First-principles data

PBEsol predicts that the (10-10) CsRbCl2 surface (P-3m1, no. 164) (16.0 Å film) has an avg. NN distance rNN of 3.251 Å, a geometric slab thickness excluding atomic radii of 14.03 Å and a minimum interatomic distance of 3.147 Å.

LDA gives the (001) surface of rock-salt NaCl (Fm-3m) (14.0 Å film) a calculated band gap Eg of 4.83 eV. Experiment gives bulk NaCl (NaCl type, Fm-3m) a band gap of 8.5 eV.

PBE+U predicts that a (100) thin film of MnCoF4 (about 10 Å thick ({110} on the underlying tetragonal axes)) (remark: not the ground state) has a maximum atom-resolved spin moment of 4.590 μB.

PBEsol gives a (001) slab of karrooite (MgTi2O5) (15.0 Å film) an electron affinity of 3.86 eV.

PBE predicts that SrZn13 (Fm-3c) has an electronic density of states near the Fermi level (within about 0.4 eV) of 0.145 states/eV per atom.

r2SCAN+rVV10 predicts that the (110) SnS2 surface (I-42d, no. 122) (8.7 Å film) has an E_vac − E_VBM of 6.66 eV. When SnS2 (P-3m1) is measured, the ionisation energy is 6.44 eV (single crystal, 300 K, slight surface contamination, possible band bending, XPS).

RPBE gives a (11-20) thin film of Li3InGa (about 9 Å thick) an electronic density of states near the Fermi level (within about 0.2 eV) of 0.304 states/eV per atom.

optB88-vdW predicts that a neutral In vacancy (site 2 of 2) in ScIn2AlO6 (R3, no. 146) (40-atom cell, from the pure elements) (remark: doubtful: it includes the strain energy of another functional's geometry) has an energy of formation of 7.86 eV.

LDA gives Ga3B3AsSb5 (Cm) an average nearest-neighbor distance around B (CN = 4) of 2.318 Å.

PBE gives the (010) orthorhombic WP2 surface (5.5 Å film) a work function φ of 5.15 eV.

PBEsol predicts that the (001) Sc2GaN3 surface (I4/mmm, no. 139) (13.2 Å film) has an electron affinity of 3.32 eV.

PBE+D3(BJ) predicts that the (11-20) NaBiS2 surface (R-3m, no. 166) (6.0 Å film) has a calculated direct band gap of 0.519 eV. As measured, NaBiS2 (alloy, Fm-3m) has a band gap of 1.4 eV (nanostructure, optical absorption).